Calculated properties

[r²SCAN+rVV10] In31RhTe16S32 (space group P1, no. 1) (remark: the magnetic order is undecided): maximum local magnetic moment = 0.90 Bohr magnetons, magnetisation μ_0M = 0.01 T, energy advantage of parallel spin alignment over the best alternative arrangement = 0.0 meV per magnetic atom
[r²SCAN+rVV10] CsCdBr3 (space group P63/mmc): net magnetization = 0.00 μB per atom
[GW (G0W0 from r²SCAN)] wurtzite gallium nitride (space group P63mc, no. 186), start: r²SCAN: calculated band-gap energy = 3.50 eV; vs expt.: band gap 3.5 eV (wurtzite)
[r2SCAN meta-GGA] Zr3BiN (131) surface (space group Cmcm, no. 63): E_vac − E_F = 3.66 eV